Task: estimate the SevenNet-0 (machine-learned potential) result for Ge1 Mg2 O6 Sn1 [R3] (-1% [112̄0] uniaxial strain).
Answer: volume 10.9 Å³ per atom

Task: estimate the GGA-PBEsol result for S1 Se1 Zn2 [P3m1].
Answer: volume 20.8 Å³ per atom

Q: What does EAM (force field) give for Al4 Ti1 W1 [Amm2]?
A: The volume is 17.0 Å³ per atom.

Q: What does PBE+U give for CaCoMnO4 [Pnma]?
A: The volume is 10.8 Å³ per atom.

Q: What does GGA-PBEsol give for Ce1 Co2 Ge2 [I4/mmm]?
A: The volume is 15.8 Å³ per atom.

Task: estimate the PET-MAD-S 1.6 (machine-learned potential) result for Au1 Cl3 Li2 [P3̄m1].
Answer: volume 18.3 Å³ per atom

Task: estimate the GGA-PBE result for niobium phosphide [Fm3̄m].
Answer: volume 16.4 Å³ per atom

Task: estimate the GGA-PBEsol result for nickel monosilicide [Fm3̄m].
Answer: volume 12.8 Å³ per atom
Experiment gives NiSi (Pnma) a volume of 12.10 Å³/atom (diffraction).

Q: What does GGA-PBE give for O5 Sn1 W1 [Pm]?
A: The volume is 14.0 Å³ per atom.

Q: What does rigid-ion Morse (force field) give for Ge1 O6 Si1 Sn1 [P2]?
A: The volume is 18.0 Å³ per atom.

Task: estimate the rev-vdW-DF2 result for VSnHfSe6 [P3m1].
Answer: volume 23.7 Å³ per atom

Task: estimate the revTPSS result for zinc-blende SnGe.
Answer: volume 28.9 Å³ per atom

Q: What does r²SCAN give for Al3 In1 O6 [Cm] (+1.6% biaxial strain parallel to (010))?
A: The volume is 10.8 Å³ per atom.

Task: estimate the GGA-PBE result for Bi2 Si1 V5 [I4/mcm].
Answer: volume 16.3 Å³ per atom

Q: What does Stillinger-Weber (force field) give for Hg1 S4 Zn3 [P3m1] (-2% biaxial strain parallel to (101̄0))?
A: The volume is 20.7 Å³ per atom.

Task: estimate the GGA-PBEsol result for 2H-silicon carbide [P6₃mc] (-0.75% biaxial strain parallel to (0001)).
Answer: volume 10.2 Å³ per atom
As measured, unstrained SiC (P63mc) has a volume of 10.34 Å³/atom (diffraction).

Task: estimate the PET-OMat-S+D3(BJ) (machine-learned potential) result for Ga1 In5 P6 [P3m1] (-1.5% [0001] uniaxial strain).
Answer: volume 24.5 Å³ per atom

Q: What does GGA-PBE give for Mg2CdZn2O5 [R3m] (+0.75% biaxial strain in the (10-10) plane)?
A: The volume is 13.2 Å³ per atom.

Q: What does rigid-ion Morse (force field) give for Zr2GeSiO8 [I-4]?
A: The volume is 10.2 Å³ per atom.

Task: estimate the GGA-PBEsol result for N2 Nb1 Ta1 [Pmm2] (pressure: 6 GPa).
Answer: volume 10.5 Å³ per atom

Task: estimate the PBE+D3(BJ) result for MoWS2Se2 [P3m1].
Answer: volume 18.5 Å³ per atom

Task: estimate the GGA-PBEsol result for hcp lutetium.
Answer: volume 27.6 Å³ per atom
As measured, it has a volume of 29.50 Å³/atom (diffraction).

Task: estimate the SevenNet-0 (machine-learned potential) result for Cu [Fm-3m].
Answer: volume 11.8 Å³ per atom
In the lab, it shows a volume of 11.81 Å³/atom (diffraction).

Q: What does GGA-PBEsol give for As2 Cd2 Sr1 [P3̄m1]?
A: The volume is 25.1 Å³ per atom.